Calculated properties

Compound	Symmetry	Case	Functional	Remark	Result	measured
SrCu2Sb2	P4/nmm	(100) surface, 9.0 Å film	r2SCAN+D4	doubtful: it includes the strain energy of another functional's geometry	E_surf 0.76 J/m2	-
ordered ZnSe₀.₅S₀.₅	Pmn2₁	(100) surface plane, 5.8 Å thick film	DFT (PBEsol)	-	E_surf 0.44 J/m2	-
ordered WS₁.₂Se₀.₈	Cm	atomically thin sheet, 2L	PBE+D3(BJ)	doubtful	electron affinity χ 3.78 eV	-
B₄P₃N	P-43m	-	PET-MAD-S 1.6 (machine-learned potential)	-	formation energy per atom -0.34 eV per atom	-
TaNbMo2Se8	-	sheet	DFT (PBE)	-	enthalpy of mixing from the two-dimensional end members NbMoSe₄ and TaMoSe₄ of the same structure type -0.662 meV per atom	-
orthorhombic SnSe	Pnma	atomically thin sheet, 4L	r2SCAN+rVV10	-	electron affinity χ 3.65 eV	SnSe (orthorhombic (GeS-type, Pnma)): electron affinity = 4.03 eV ((100) face, photoemission plus optical absorption)
HfZrCl8	P2	-	MACE-MPA-0+D3(BJ) (machine-learned potential)	-	cell volume per atom 28.1 Å³/atom	-
CuPt-ordered In₀.₅Al₀.₅P	-	Pb incorporated on the In sublattice, 1 in every 7 substituted	PBE+D3	-	total magnetization of the cell 0.926 μB; max. atomic spin moment m_s 0.267 μB	-
rutile SnO₂	-	(001) surface plane, 6.5 Å thick film	DFT (PBE)	-	valence band maximum below the vacuum level 6.90 eV	SnO2 (rutile, P42/mnm): ionisation energy = 8.5 eV
ordered Mg₀.₂₅Cd₀.₂₅Zn₀.₅O	P3m1	(11-20) surface plane, 5.0 Å thick film	DFT (PBEsol)	-	average nearest-neighbor distance 1.932 Å; slab thickness between the outermost nuclei 3.740 Å; minimum interatomic distance 1.852 Å	-
CeTe3	Cmcm	sheet, 1 layer	rev-vdW-DF2	-	E_vac − E_F 4.96 eV	-
Cd₂YBiO₄Br₂	Pm	-	r2SCAN meta-GGA	doubtful	electron effective mass 1.07 mₑ	-